Q: What does GGA-PBEsol give for monoclinic MoSeO4 in P2/m (pressurized to 7.5 GPa)?
A: The volume is 11.1 Å³ per atom.

Q: What does DFT-LDA give for monoclinic PdPt4 in C2/m (+1% (001) biaxial strain)?
A: The density of states within about 0.2 eV of the Fermi level is 1.818 states/eV per atom.

Q: What does PBE+U give for orthorhombic IrRuEu2Ge2 in Pmc2_1?
A: The largest spin moment on one atom is 6.720 μB.

Task: estimate the r2SCAN+D4 result for monoclinic silver tellurite (Ag2TeO3) in C2/m (remark: doubtful).
Answer: hole mass (harmonic mean over directions) 1.158 m_e

Task: estimate the GGA-PBEsol result for AuInAs2 in P4/mmm.
Answer: lowest optical phonon at the zone centre (negative if imaginary) -78.56 cm⁻¹

Task: estimate the SevenNet-0 (machine-learned potential) result for rhombohedral TiZrHf2N4 in R3m (uniaxial ε_[11-20] = +1.5%, ε⊥ = 0).
Answer: energy relative to the unstrained cell 3.098 meV/atom and uniaxial stress, positive in tension 5.799 GPa

Q: What does GGA-PBE give for tetragonal ordered Mo0.5W0.5O3 in P4mm (uniaxial ε_[100] = +3%, ε⊥ = 0)?
A: The energy relative to the unstrained cell is 11.93 meV/atom and the uniaxial stress, positive in tension is 8.767 GPa.

Task: estimate the DFT-LDA result for monoclinic Li2N2S3O3 in C2 (uniaxial ε_[100] = +2%, ε⊥ = 0).
Answer: mean distance to the nearest neighbour 1.529 Å, shortest distance from Li to its first shell of neighbours 1.988 Å and longest distance from Li to its first shell of neighbours 2.277 Å

Q: What does rVV10 give for Ga4TeSeS2 in P3m1?
A: The calculated smallest direct gap is 0.242 eV.

Q: What does GGA-PBE give for rhombohedral ordered Sn0.1Ge0.2Si0.7 in R3m (+2.25% (0001) biaxial strain)?
A: The lattice constant a is 4.075 Å, the lattice constant c is 48.48 Å, the density is 3.291 g/cm³, the mean distance to the nearest neighbour is 2.407 Å, the shortest distance from Ge to its first shell of neighbours is 2.434 Å and the longest distance from Ge to its first shell of neighbours is 2.677 Å.

Q: What does GGA-PBE give for trigonal In2PN in P3m1?
A: The volume is 20.9 Å³ per atom.

Q: What does GGA-PBEsol give for tetragonal NbMoWO9 in P4mm?
A: The calculated band gap is 0.00 eV.

Task: estimate the GGA-PBEsol result for zinc-blende BP in F-43m (-2.4% biaxial strain in the (110) plane).
Answer: energy relative to the unstrained cell 19.24 meV/atom and mean in-plane stress, positive in tension -11.39 GPa

Q: What does GGA-PBE give for tetragonal lead zirconate (PbZrO3) in P4mm (-0.75% (001) biaxial strain) (remark: without LO-TO splitting)?
A: The top optical phonon is 544 cm⁻¹.

Task: estimate the PET-MAD-S 1.6 (machine-learned potential) result for hexagonal ordered VSe0.5S0.5 in P-6m2.
Answer: volume 14.3 Å³ per atom

Task: estimate the r²SCAN result for Li4Ti3V2O12 in P-3.
Answer: largest spin moment on one atom 1.060 μB

Task: estimate the GGA-PBEsol result for In2GaSb3N6 in Cm.
Answer: volume 17.0 Å³ per atom

Q: What does DFT-LDA give for cubic calcium fluoride (CaF2) in Fm-3m?
A: The static permittivity is 7.1.
Experimentally, it has a static permittivity of 6.61 (fluorite, at radio frequencies).

Q: What does GGA-PBEsol give for In2GaAlAs4 in Cm?
A: The volume is 25.3 Å³ per atom.

Task: estimate the GGA-PBE result for NaCl-type thallium iodide (+0.5% (001) biaxial strain).
Answer: lowest optical phonon at the zone centre (negative if imaginary) 38.73 cm⁻¹ and mean electronic relative permittivity 5.452
When unstrained TlI (Cmcm) is measured, the electronic permittivity is 7.7 (square of refractive index, labelled sodium D line).

Q: What does HSE06@PBE give for alpha-quartz silica (-3% (0001) biaxial strain)?
A: The calculated smallest direct gap is 7.957 eV.
In the lab, unstrained SiO2 (P42/mnm) shows an optical gap of 8.75 eV (single crystal, 290 K, optical absorption threshold).

Task: estimate the GGA-PBEsol result for tetragonal Ge2HfSnO6 in I4mm (pressurized to 6 GPa).
Answer: mean electron mass 0.49 electron masses

Q: What does PBE+D3(BJ) give for AuAlCl4 in R-3m?
A: The density is 4.763 g/cm³, the mean distance to the nearest neighbour is 2.577 Å, the lattice constant a is 3.711 Å, the lattice constant c is 32.07 Å and the mean distance from the Cl site to its 3 nearest neighbours is 2.577 Å.

Task: estimate the PET-OMAD-S+D3(BJ) (machine-learned potential) result for trigonal ordered Hf0.5Zr0.5Se2 in P-3m1 (+1% (0001) biaxial strain) (remark: without LO-TO splitting).
Answer: top optical phonon 266 cm⁻¹

Task: estimate the GGA-PBE result for hexagonal Mn7Dy3BC in P6_3/mmc.
Answer: lattice constant a 5.266 Å and lattice constant c 14.24 Å

Q: What does GGA-PBE give for tetragonal V2InAgO6 in P4/mmm (pressurized to 8 GPa) (remark: doubtful)?
A: The net moment is 0.05 μB per atom.

Q: What does rVV10 give for GeBi4Te7 in P-3m1 (-1.5% uniaxial strain along [1-100])?
A: The volume is 34.6 Å³ per atom.

Task: estimate the GGA-PBE result for hexagonal Ga2InP3 in P6_3mc.
Answer: density 4.239 g/cm³, mean distance to the nearest neighbour 2.416 Å, lattice constant a 3.985 Å, lattice constant c 19.78 Å and mean distance from the P site to its 4 nearest neighbours 2.453 Å

Task: estimate the HSE result for tetragonal BaTiO3 in P4mm (at 7.5 GPa).
Answer: calculated band gap 3.25 eV
Experiment gives BaTiO3 (tetragonal, P4mm) at ambient pressure a band gap of 3.3 eV.

Task: estimate the GGA-PBEsol result for monoclinic GaIn3Sc2N6 in Cm (-1.2% (001) biaxial strain).
Answer: longest distance from N to its first shell of neighbours 2.402 Å and strain normal to the (001) plane 0.999 %

Q: What does GFN1-xTB (tight binding) give for monoclinic ordered Ge0.75Sn0.25 in P2_1/m (+1.6% biaxial strain in (001), no Poisson relaxation)?
A: The energy relative to the unstrained cell is 5.786 meV/atom and the mean in-plane stress, positive in tension is 2.154 GPa.

Task: estimate the GGA-PBE result for monoclinic ordered Sn0.25Si0.75O2 in P2/m.
Answer: mean distance from the Sn site to its 6 nearest neighbours 2.037 Å